We ran HSE06@PBE on monoclinic Al1 Ga2 P4 Y1 (space group Cm, No. 8) (at a pressure of 1.5 GPa) and found that its computed band gap is 1.88 eV.

We ran PBE on trigonal Pt1 Ru2 (space group P-3m1, No. 164) and found that its volume is 14.4 Å³/atom.

As measured, La2O3 (Ia-3) at ambient pressure has a volume of 18.62 Å³/atom (diffraction). We ran PET-MAD-S 1.6 (machine-learned potential) on hexagonal La2O3 (space group P-3m1) (at 3 GPa) and found that its volume is 15.9 Å³/atom.

We ran CHGNet 0.3.0 (machine-learned potential) on tetragonal Hf1 O7 Sr3 V1 (space group I4mm, No. 107) and found that its volume is 14.1 Å³/atom.

We ran PBE on tetragonal B2 Li1 Na1 O4 (space group I-4, No. 82) (at a pressure of 1.5 GPa) (remark: doubtful) and found that its hole mass (harmonic mean over directions) is 3.362 m_e.

We ran EAM (force field) on cubic Co1 Ni2 Pd1 (space group F-43m, No. 216) (remark: without LO-TO splitting) and found that its highest zone-center phonon is 245 cm-1.

We ran SevenNet-l3i5 (machine-learned potential) on orthorhombic N3 Nb1 Ti1 V1 (space group Imm2, No. 44) (-1.5% [100] uniaxial strain) and found that its energy relative to the unstrained cell is 1.943 meV/atom and its uniaxial stress, positive in tension is -4.243 GPa.

When VGeSi (space group Fdd2) (+0.75% uniaxial strain along [100]) is calculated with PET-OMat-S (machine-learned potential), the energy relative to the unstrained cell is 0.582 meV/atom and the uniaxial stress, positive in tension is 1.781 GPa.

In the lab, MgTiO3 (R-3) shows a band gap of 3.7 eV (geikielite). When ilmenite MgTiO₃ is calculated with PBE0, the computed band gap is 5.95 eV.

We ran PBE on cubic CsPbCl₃ (+1.6% biaxial strain in (111), no Poisson relaxation) and found that its energy relative to the unstrained cell is 3.559 meV/atom and its mean in-plane stress, positive in tension is 0.914 GPa.

We ran HSE06@PBE on a sheet of PbO (on the lattice of SnO) and found that its computed smallest direct gap is 3.721 eV.

We ran PBE+U on monoclinic B1 Eu2 I1 O3 (space group P2₁/c, No. 14) and found that its volume is 19.6 Å³/atom.

Experiment gives unstrained O3 W1 (P21/c) a density of 7.16 g/cm³ (crystalline, approximate). We ran PBEsol on cubic O3 W1 (space group Pm-3m, No. 221) (-1.5% [001] uniaxial strain) and found that its density is 7.062 g/cm³, its mean distance to the nearest neighbour is 1.891 Å, its shortest distance from W to its first shell of neighbours is 1.875 Å, its longest distance from W to its first shell of neighbours is 1.906 Å and its mean transverse strain is 0.105 %.

We ran PET-OMat-S (machine-learned potential) on orthorhombic Cu7 Mn1 Sb4 (space group Amm2, No. 38) (-2% [001] uniaxial strain) and found that its energy relative to the unstrained cell is 2.290 meV/atom and its uniaxial stress, positive in tension is -2.170 GPa.

We ran PET-OMat-S (machine-learned potential) on 51R-SiC (space group R3m) (-0.8% biaxial strain in the (0001) plane) and found that its energy relative to the unstrained cell is 2.486 meV/atom and its mean in-plane stress, positive in tension is -4.805 GPa.

When hexagonal Al7 Ni1 (space group P-6m2, No. 187) ((0001) plane strained biaxially by +1.5%) is calculated with PBEsol, the density of states within about 0.2 eV of the Fermi level is 0.388 states/eV per atom, the energy relative to the unstrained cell is 3.544 meV/atom and the mean in-plane stress, positive in tension is 2.371 GPa.

When Pb2TiSnO6 (space group I4/m) is calculated with LDA, the density is 9.048 g/cm³, the mean distance to the nearest neighbour is 2.086 Å, the lattice constant a is 5.569 Å, the lattice constant c is 8.013 Å and the mean distance from the Pb site to its 12 nearest neighbours is 2.807 Å.

We ran PBE+D3(BJ) on trigonal N4 Sn3 (space group P31c, No. 159) and found that its electron effective mass is 0.12 m_e.

When tetragonal C1 Mo2 N1 Ti2 (space group I-4m2, No. 119) ((100) plane strained biaxially by -1.2%) is calculated with r2SCAN, the density of states within about 0.2 eV of the Fermi level is 0.775 states/eV per atom, the energy relative to the unstrained cell is 3.621 meV/atom and the mean in-plane stress, positive in tension is -3.933 GPa.

In experiments on InP (F-43m), the shear modulus is 33 GPa. In experiments on InP (zincblende, F-43m), the Young's modulus is 93.8 GPa (isotropic polycrystal average). We ran MACE-MPA-0 (machine-learned potential) on wurtzite InP (space group P6₃mc, No. 186) and found that its shear modulus (Hill average) is 28.24 GPa, its Young's modulus (Hill average) is 74.01 GPa, its elastic constant C11 is 105.4 GPa, its elastic constant C12 is 55.42 GPa, its elastic constant C13 is 37.11 GPa and its elastic constant C33 is 115.7 GPa.

When monoclinic Nb3 W1 (space group P2/m, No. 10) is calculated with PBEsol, the computed band gap is 0.00 eV.

We ran PBEsol on tetragonal Co6 Fe1 Mn1 (space group P4/mmm, No. 123) and found that its lattice constant a is 3.462 Å, its lattice constant c is 6.925 Å, its density is 9.289 g/cm³, its mean distance to the nearest neighbour is 2.431 Å, its shortest distance from Fe to its first shell of neighbours is 2.448 Å and its longest distance from Fe to its first shell of neighbours is 2.472 Å.

We ran MACE-MPA-0+D3(BJ) (machine-learned potential) on trigonal Al5 As8 Ga3 (space group P3m1, No. 156) (P3m1 chemical order, 38% hetero-pairs) and found that its volume is 22.9 Å³/atom.

When rhombohedral Li1 Na1 Nb1 O6 Sb1 (space group R3, No. 146) is calculated with r2SCAN, the volume is 11.1 Å³/atom.